Simulation summary

compound & space group & system & functional & remark & result & experimental value \\
\hline
Ba₂MnH₇ & #8 & - & DFT-HSE06 & - & computed band gap 2.72 eV & - \\
In$_4$AuSb$_5$ & I$\bar{4}$ & - & DFT-r2SCAN & doubtful: the k-mesh, or the interpolation on it, may be too coarse & a 10.42 Å; length of lattice vector c 6.235 Å & - \\
KInO$_2$ & P6$_3$/mmc & - & DFT-r2SCAN & - & frequency of the lowest Γ-point optical mode (negative values denote imaginary frequencies) 54.09 cm⁻¹; average high-frequency dielectric constant 3.602; n$_∞$ (orientational average) 1.898; birefringence (n$_e$ − n$_o$) -0.164 & - \\
AuRh$_3$ & P$\bar{6}$m2 & on the lattice of IrRh3 & DFT-r2SCAN & - & bulk resistivity at room temperature 18.5 uOhm cm & - \\
GaN & P42/mnm & - & PBEsol on HSE06 bands + spin-orbit coupling & doubtful & μ$_h$ (∥ c, 300 K) 47.49 cm²/(V s) & GaN (wurtzite, P63mc): hole mobility = 30 cm²/(V s) (highest value) \\
L12 NiPt3 & Pm-3m & - & r2SCAN+SOC & - & near-Fermi-level density of states (DOS, window half-width ≈ 0.2 eV) 1.360 states/eV per atom; highest spin moment of any atom 0.958 Bohr magnetons; maximum absolute site-resolved orbital moment m$_{orb}$ 0.074 Bohr magnetons & - \\
BiPO$_4$ (bismuth phosphate) & Cmcm & - & DFT-r2SCAN & - & mean atomic volume 13.4 Å^3/atom & BiPO4 (P21/m): volume = 13.44 Å³/atom (diffraction) \\
chalcopyrite silver aluminum selenide & - & +2% uniaxial strain along [001] & HLE16 & - & computed band gap 2.47 eV & unstrained AgAlSe2 (I-42d): band gap = 2.55 eV \\
Sn2Cd3Se2Te3 & R3m & - & DFT-HSE06 & doubtful: it includes the strain energy of another functional's geometry & E$_{form}$ -0.41 eV atom⁻¹ & - \\
HfPtSe$_2$Te$_2$ & Pm & - & optB88-vdW & - & E$_{form}$ -0.74 eV atom⁻¹ & - \\
NaBeP & P4/nmm & - & PET-OMat-S+D3(BJ) (machine-learned potential) & - & elastic tensor component C$_{44}$ 37.31 GPa; Hill-averaged Poisson ratio 0.211; polycrystalline longitudinal sound velocity 6.961 km/s; polycrystalline transverse sound velocity 4.212 km/s; Debye temperature Θ$_D$ from the average sound velocity 562.7 K & - \\
NaLuBi2O6 & R3 & - & DFT-PBEsol & - & elastic tensor component C$_{13}$ 67.26 GPa; elastic tensor component C$_{33}$ 122.5 GPa; elastic tensor component C$_{44}$ 46.19 GPa; Hill-averaged Poisson ratio 0.308; polycrystalline longitudinal sound velocity 4.474 km/s; polycrystalline transverse sound velocity 2.355 km/s & - \\
NbMo$_7$ & Cmmm & - & HISS & - & mean atomic volume 15.6 Å^3/atom & - \\
ScMoN3 & Ama2 & +4.5% biaxial strain in the (100) plane, other dimensions held & DFT-PBEsol & - & ΔE vs. the undeformed cell 39.59 meV/atom; half-trace of the in-plane stress tensor (compression negative) 9.512 GPa & - \\
CaLaRhNi & Amm2 & - & PET-OMat-S (machine-learned potential) & without LO-TO splitting & highest-frequency Γ mode without LO–TO splitting 194 cm⁻¹ & - \\
ordered TaGe$_{0.25}$Si$_{1.75}$ & Pmm2 & - & SevenNet-l3i5 (machine-learned potential) & - & frequency of the lowest Γ-point optical mode (negative values denote imaginary frequencies) 103.1 cm⁻¹ & - \\